First-principles data

Within r2SCAN, a rhombohedral GeSb₂Se₄(112̄0) slab in R3̄m (film 5.8 angstroms in thickness) is found to have a work function of 5.26 eV.
Within LDA, a thin film exposing the (001) face of MnTe₂ (ca. 8 Å thick, outermost manganese exchanged for tin) is found to have a work function of 5.30 eV.
An As atom occupying a Se lattice site (As_Se) (next to 1 Mo and 2 W) in a sheet of WMoS₂Se₂ (substituted fraction x = 1/12) was studied in PBE (remark: doubtful), where its work function equals 5.89 eV.
The (11-20) surface of GaAlN2 in R-3m (4.4 Å film) was studied in PBEsol, where its work function equals 4.66 eV.
a tetragonal TiNbRu₂(110) slab in P4/mmm (film 4.4 angstroms in thickness) was studied in PBE, where its work function equals 4.30 eV.
a monoclinic WCrSi₄(100) slab in C2/m (film 7.7 angstroms in thickness) was studied in r2SCAN (remark: doubtful), where its work function equals 4.44 eV.
Within RPBE, a thin film exposing the (0001) face of Pt₂Ga₃ (ca. 10 Å thick, outermost gallium exchanged for indium) is found to have a work function of 3.49 eV.
When NiSi (Pnma) is measured, the work function is 4.82 eV. an epsilon-FeSi-type NiSi(001) slab (film 4.5 angstroms in thickness) was studied in vdW-DF2, where its work function equals 4.71 eV.
Within PBEsol, a half-Heusler NiMnSb(110) slab (film 4.1 angstroms in thickness) is found to have a work function of 4.46 eV.
a rhombohedral Si₃C(112̄0) slab in R3m (film 4.9 angstroms in thickness) was studied in LDA, where its work function equals 5.24 eV.
an orthorhombic AuCuSn₈(100) slab in C222 (film 13.3 angstroms in thickness) was studied in PBE, where its work function equals 4.18 eV.
Within r2SCAN, an epsilon-Ti₂N(001) slab (film 7.6 angstroms in thickness) is found to have a work function of 3.12 eV.
In the lab, MoN (phase not stated) shows a work function of 5.33 eV (capacitor top electrode material). Within PBE, the (11-20) surface of WC-type MoN in P-6m2 (10.1 Å film) is found to have a work function of 4.30 eV.
an orthorhombic TiMo₂(001) slab in Fmmm (film 13.1 angstroms in thickness) was studied in r2SCAN, where its work function equals 4.79 eV.
Within LDA, a monoclinic HfNiGeSi(010) slab in P2₁/m (film 7.3 angstroms in thickness) is found to have a work function of 4.43 eV.
Within LDA, a (110) film of CdSe (about 8 Å thick) is found to have a work function of 5.22 eV.
The (001) surface of CrF2 in P21/c (9.4 Å film) was studied in PBE, where its work function equals 4.54 eV.
Within PW91, an orthorhombic MoCo₂B₄(001) slab in Immm (film 18.5 angstroms in thickness) is found to have a work function of 4.80 eV.
Experimentally, NiAl (CsCl structure (B2), Pm-3m) has a work function of 4.81 eV ((110) face, photoemission low-energy cutoff). The (001) surface of NiAl in P213 (11.6 Å film) was studied in r2SCAN, where its work function equals 4.40 eV.
A Sb atom occupying a Ge lattice site (Sb_Ge) in a sheet of GeS (25% Sb-doped) was studied in LDA (remark: doubtful), where its work function equals 3.92 eV.
Within PBEsol, an orthorhombic PtNiGeSi(010) slab in Pmc2₁ (film 6.0 angstroms in thickness) is found to have a work function of 4.60 eV.
The (001) surface of MnFe2 in Fmmm (5.9 Å film) was studied in PBE, where its work function equals 4.59 eV.
Within r2SCAN, an alpha-ZrSi(100) slab in Pnma (film 13.9 angstroms in thickness) is found to have a work function of 2.55 eV.
a monoclinic PdNi₅(100) slab in C2/m (film 11.3 angstroms in thickness) was studied in PBEsol, where its work function equals 4.69 eV.
a tetragonal CaPd₂As₂(100) slab in I4/mmm (film 4.3 angstroms in thickness) was studied in r2SCAN, where its work function equals 4.18 eV.
The (001) surface of Ru3Ga4 in C2/m (9.6 Å film) was studied in PBEsol, where its work function equals 4.33 eV.
Within LDA, a monoclinic TiMoPt₂Ni₂(010) slab in Cm (film 8.2 angstroms in thickness) is found to have a work function of 4.36 eV.
a tetragonal AgFeAs(001) slab in P4/nmm (film 12.2 angstroms in thickness) was studied in PBE (remark: doubtful), where its work function equals 3.52 eV.
a monoclinic Ru₂GaP(100) slab in P2₁ (film 14.3 angstroms in thickness) was studied in PBEsol, where its work function equals 4.63 eV.
a trigonal AuCuSn₂(112̄0) slab in P3̄m1 (film 6.3 angstroms in thickness) was studied in PBEsol, where its work function equals 4.45 eV.
a monoclinic Ta₂WMo₂(100) slab in C2/m (film 19.4 angstroms in thickness) was studied in r2SCAN, where its work function equals 3.97 eV.
Within PBEsol, an orthorhombic W₂GeSi₃(010) slab in Cmmm (film 4.0 angstroms in thickness) is found to have a work function of 4.50 eV.